DFT results

According to PBE, Cs2RbBiF6 [Fm-3m] has a cell volume per atom of 24.8 A^3/atom. When it is measured, the volume is 22.96 Å³/atom (diffraction).
According to PBEsol, monoclinic Ag₄CuInSn₂ [Pm] (-3% (010) biaxial strain) has a cell volume per atom of 19.2 A^3/atom.
At the PBE level, La2MnSnO6 [Fm-3m] (at 10 GPa) shows a cell volume per atom of 12.6 A^3/atom.
According to PET-MAD-S 1.6 (machine-learned potential), MoSi2-type CuHf₂ has a cell volume per atom of 18.4 A^3/atom. In experiments on it, the volume is 18.64 Å³/atom (diffraction).
At the r2SCAN level, hexagonal AsC₂ClFe₄ [P6̄m2] shows a cell volume per atom of 11.5 A^3/atom.
At the PBE level, B2 CoFe [Pm3̄m] (at 12 GPa) shows a cell volume per atom of 11.0 A^3/atom. Experimentally, CoFe (Pm-3m) at ambient pressure has a volume of 11.66 Å³/atom (diffraction).
At the RPBE level, β-AgLi [Pm3̄m] shows a cell volume per atom of 17.0 A^3/atom. In the lab, AgLi (Pm-3m) shows a volume of 15.90 Å³/atom (diffraction).
At the PBE level, rhombohedral C₄Hf₃W [R3̄m] shows a cell volume per atom of 11.9 A^3/atom.
At the MACE-MPA-0 (machine-learned potential) level, trigonal BIn₂Sb₃ [P3̄m1] shows a cell volume per atom of 25.3 A^3/atom.
At the non-SCC DFTB (tight binding) level, orthorhombic O₂Si [Ima2] shows a cell volume per atom of 16.8 A^3/atom. In the lab, O2Si (P3121) shows a volume of 12.62 Å³/atom (diffraction).
At the r2SCAN level, ThRu2Ga2 [I4/mmm] shows a cell volume per atom of 18.2 A^3/atom.
According to r2SCAN, orthorhombic ordered Ta₀.₅Nb₀.₅As₀.₅P₀.₅ [Pmm2] has a cell volume per atom of 16.7 A^3/atom.
At the MACE-MPA-0 (machine-learned potential) level, orthorhombic AuCuLa₂Se₄ [Pma2] (-2.4% (001) biaxial strain) shows a cell volume per atom of 24.6 A^3/atom.
At the MACE-MPA-0 (machine-learned potential) level, monoclinic Hf₂O₈SiZr [Cm] shows a cell volume per atom of 13.5 A^3/atom.
At the PBE+D3(BJ) level, trigonal ordered InSe₀.₅S₀.₅ [P3̄m1] shows a cell volume per atom of 27.6 A^3/atom.
At the r2SCAN level, tetragonal Cu₂HgI₄ (-1.2% (100) biaxial strain) shows a cell volume per atom of 33.0 A^3/atom. In the lab, unstrained Cu2HgI4 (I-42m) shows a volume of 32.45 Å³/atom (diffraction).
At the revPBE level, cubic O₃PbTi [Pm3̄m] shows a cell volume per atom of 12.7 A^3/atom. When O3PbTi (P4mm) is measured, the volume is 12.68 Å³/atom (298 K, diffraction).
At the PET-MAD-S 1.6 (machine-learned potential) level, Lu2YSc3O9 [P3m1] (+3% biaxial strain in the (0001) plane) shows a cell volume per atom of 12.3 A^3/atom.
At the rVV10 level, GaAl3N4 [P-43m] shows a cell volume per atom of 11.0 A^3/atom.
At the PBEsol level, Ag5NiSn2 [Pm] shows a cell volume per atom of 17.2 A^3/atom.
At the vdW-DF-cx level, ScVI6 [P-31m] shows a cell volume per atom of 35.6 A^3/atom.
At the PBE level, Mo2S3 [P21/m] (+2.4% biaxial strain in the (100) plane) shows a cell volume per atom of 17.2 A^3/atom. In experiments on unstrained Mo2S3 (P21/m), the volume is 16.48 Å³/atom (diffraction).
At the PBE+D3(BJ) level, trigonal Ag₄Au₃In₅ [P3m1] (-0.5% (0001) biaxial strain) shows a cell volume per atom of 20.2 A^3/atom.
At the PBEsol level, trigonal As₄Si₃ [P31c] shows a cell volume per atom of 22.7 A^3/atom.